infinite-layer CaCuO₂ by CHGNet 0.3.0 (machine-learned potential) -> single-crystal elastic constant C44 22.61 GPa, Poisson's ratio νH in the Hill approximation 0.306, isotropic aggregate VP 5.920 km/s, speed of sound (shear waves, polycrystal) 3.131 km/s, θD^el 455.0 K
LiBSiSe₄ (space group I4̄) by GW (G0W0@PBEsol) -> calculated VBM–CBM gap 3.58 eV
Sr2FeOsO6 (space group Fm-3m), +3% biaxial strain in the (111) plane by DFT (PBEsol) -> total magnetic moment per atom 0.44 μB per atom
LaTeF (space group P4/nmm) by revPBE -> harmonic mean of the directional hole effective masses 0.397 m₀
Sb₂S₃ (antimony(III) sulfide), 2D form by revPBE+D3(BJ) -> ionization potential 5.59 eV
α-cristobalite silicon dioxide (space group P4₁2₁2), uniaxial [100] strain of -1.2% by non-SCC DFTB (tight binding) -> cell volume per atom 13.3 A^3/atom; vs measured: unstrained SiO2 (P41212): volume = 14.27 Å³/atom (diffraction)
PbSnS₂ (space group Pmc2₁) by rev-vdW-DF2 -> ρ 6.372 g cm⁻³, nearest-neighbor distance averaged over all atoms 2.675 Å, length of lattice vector a 4.109 Å, b 4.281 Å, unit-cell edge length c 11.56 Å, d_min(Pb–any atom) 2.823 Å; vs measured: PbSnS2 (teallite, Pnma): density = 6.4 g/cm³
TaSiC₂ (space group P3m1) by r2SCAN meta-GGA -> cell volume per atom 12.3 A^3/atom
YPO4 (space group I41/amd), on the lattice of YAsO4 by DFT (PBE) -> min. optical phonon freq. at Γ (imag. as negative) 129.2 cm⁻¹, average high-frequency dielectric constant 3.288, mean long-wavelength refractive index 1.813, birefringence Δn (ne − no) 0.136; vs measured: unstrained YPO4 (I41/amd): refractive index = 1.72; unstrained YPO4 (xenotime, I41/amd): size of the birefringence = 0.096
2H-SiGe, uniaxial [11̄00] strain of +2% by DFT (PBE) (remark: doubtful: the gap is so narrow that the bands may be crossed or inverted) -> calculated minimum vertical band gap 0.133 eV
K₃TaNb₂O₉ (space group Cmmm) by DFT (PBEsol) (remark: doubtful) -> harmonic mean of the directional hole effective masses 1.450 m₀
CaTaNb₂O₆ (space group Amm2) by DFT-LDA -> formation energy from the elements -2.72 eV atom⁻¹
CsRbPtCl₆ (space group F4̄3m), P = 2 GPa by PET-MAD-S 1.6 (machine-learned potential) (remark: without LO-TO splitting) -> top zone-centre optical mode 343 cm⁻¹
Na₂LiF₃ (space group P3̄m1), -2% (0001) biaxial strain by PBEsol+D3(BJ) (remark: without LO-TO splitting) -> top zone-centre optical mode 546 cm⁻¹
MgCdSn₂O₆ (space group R3) by WC -> harmonic mean of the directional hole effective masses 2.208 m₀
Ge₃Cd₃STe₅ (space group Pmmm) by MACE-MPA-0 (machine-learned potential) -> cell volume per atom 26.9 A^3/atom